{"compound": "SrCu₂Al₉", "space_group": "P6/mmm, No. 191", "method": "hybrid DFT (HSE06)", "remark": "without LO-TO splitting", "highest zone-center phonon [cm-1]": 424}
{"compound": "YPd₂Al", "space_group": "P6₃/mmc, No. 194", "system": "at 9 GPa", "method": "optB86b-vdW", "density of states within about 0.2 eV of the Fermi level [states/eV per atom]": 0.533}
{"compound": "InGaSbP", "space_group": "Cm, No. 8", "method": "HISS", "volume [Å³/atom]": 26.5}
{"compound": "delafossite LaCuO₂", "space_group": "R3̄m, No. 166", "method": "SCAN+rVV10", "volume [Å³/atom]": 17.8, "expt.": "volume 18.10 Å³/atom (diffraction)"}
{"compound": "TaCuGeSi", "space_group": "P4/nmm", "method": "DFT (LDA)", "calculated band gap [eV]": 0.00}
{"compound": "LaAlSeS", "space_group": "Pm, No. 6", "method": "DFT (r2SCAN)", "density [g/cm³]": 4.927, "mean distance to the nearest neighbour [Å]": 2.589, "lattice constant a [Å]": 5.930, "lattice constant b [Å]": 4.083, "lattice constant c [Å]": 8.225, "β of the conventional cell [°]": 110.4}
{"compound": "Ti₂IrSi₅", "space_group": "C222, No. 21", "method": "rSCAN", "volume [Å³/atom]": 13.7}
{"compound": "Mg₂Cd₃S₅", "space_group": "R3m, No. 160", "system": "at 0.5 GPa", "method": "DFT (r2SCAN)", "lowest optical phonon at the zone centre (negative if imaginary) [cm⁻¹]": 31.10, "mean electronic relative permittivity": 4.707, "long-wavelength refractive index (mean over directions)": 2.170, "birefringence (extraordinary less ordinary index)": -0.013}
{"compound": "HgCd₄Se₂Te₃", "space_group": "R3m, No. 160", "system": "cell parameters taken from HgZn₄Se₂Te₃", "method": "DFT-PBEsol", "remark": "without LO-TO splitting", "highest zone-center phonon [cm-1]": 223}
{"compound": "Ca₂VO₄", "space_group": "I4/mmm, No. 139", "method": "TM", "formation energy [eV/atom]": -2.90}
{"compound": "V3Cu", "space_group": "Cmmm", "method": "MS-B86bl", "calculated band gap [eV]": 0.00}
{"compound": "YAgSi", "space_group": "P6₃mc, No. 186", "system": "cell parameters taken from YAgGe", "method": "DFT-PBEsol", "density of states within about 0.2 eV of the Fermi level [states/eV per atom]": 0.167, "Drude plasma energy (mean over directions) [eV]": 1.860, "Drude plasma energy (in the basal plane) [eV]": 2.079, "Drude plasma energy (along c) [eV]": 1.317, "resistivity times mean free path, ρλ (mean over directions) [10⁻¹⁶ Ω m²]": 68.03, "resistivity times mean free path, ρλ (in the basal plane) [10⁻¹⁶ Ω m²]": 56.48}
{"compound": "YAlCO", "space_group": "R3̄m, No. 166", "method": "SevenNet-l3i5+D3(BJ) (machine-learned potential)", "elastic constant C44 [GPa]": 93.37, "Poisson's ratio (Hill average)": 0.259, "longitudinal speed of sound in a polycrystal [km/s]": 7.986, "transverse speed of sound in a polycrystal [km/s]": 4.553, "elastic Debye temperature [K]": 636.7}
{"compound": "BaSrGaGe", "space_group": "Amm2, No. 38", "method": "hybrid DFT (HSE06)", "lowest optical phonon at the zone centre (negative if imaginary) [cm⁻¹]": 78.62}
{"compound": "HfO2", "space_group": "P42/nmc", "method": "DFT-PBEsol", "mean lattice thermal conductivity at 300 K [W/(m K)]": 4.045, "lattice thermal conductivity across the c axis at 300 K [W/(m K)]": 4.342, "lattice thermal conductivity along the c axis at 300 K [W/(m K)]": 3.451, "mean lattice thermal conductivity at 300 K with a single isotope of each element [W/(m K)]": 4.048, "expt.": "HfO2 (monoclinic, P21/c): thermal conductivity 1.14 W/(m K); HfO2 (phase not stated): thermal conductivity 1.14 W/(m K) (298 to 698 K)"}
{"compound": "Sr₂Cu₂Al", "space_group": "Immm, No. 71", "method": "DFT-PBEsol", "density of states within about 0.2 eV of the Fermi level [states/eV per atom]": 0.627, "shear modulus (Hill average) [GPa]": 18.56, "Young's modulus (Hill average) [GPa]": 47.35, "Drude plasma energy (mean over directions) [eV]": 4.146, "resistivity times mean free path, ρλ (mean over directions) [10⁻¹⁶ Ω m²]": 15.39, "Poisson's ratio (Hill average)": 0.276}
{"compound": "PbS2", "space_group": "P63mc", "method": "r²SCAN+D3(BJ)", "volume [Å³/atom]": 24.2}
{"compound": "SrTiF₆", "space_group": "R3̄m, No. 166", "system": "under biaxial strain of -2.25% in the (0001) plane", "method": "DFT (LDA)", "calculated band gap [eV]": 4.20}
{"compound": "Ti₂SSe₃", "space_group": "P1̄, No. 2", "method": "rVV10", "lowest optical phonon at the zone centre (negative if imaginary) [cm⁻¹]": 31.04}
{"compound": "Ca₂FeWO₆", "space_group": "Fm3̄m, No. 225", "method": "hybrid DFT (HSE06)", "remark": "doubtful: the run may have ended in a false, metastable or unconverged electronic or spin state", "calculated band gap [eV]": 2.76}
{"compound": "PtGeSi", "space_group": "P6̄2m, No. 189", "method": "hybrid DFT (HSE06)", "remark": "doubtful: this method may have relaxed the cell to another structure than the given one", "formation energy [eV/atom]": -0.14}
{"compound": "InGa₄As₂Sb₃", "space_group": "R3m, No. 160", "system": "uniaxial strain ε = +0.75% along [0001]", "method": "PET-OMat-S (machine-learned potential)", "volume [Å³/atom]": 28.8}
{"compound": "SrYGa₂", "space_group": "Amm2, No. 38", "system": "cell parameters taken from SrCaGa₂", "method": "optB88-vdW", "calculated band gap [eV]": 0.00}
{"compound": "BaBS₃", "space_group": "P1, No. 1", "method": "AM05", "remark": "doubtful: it includes the strain energy of another functional's geometry", "formation energy [eV/atom]": -1.06}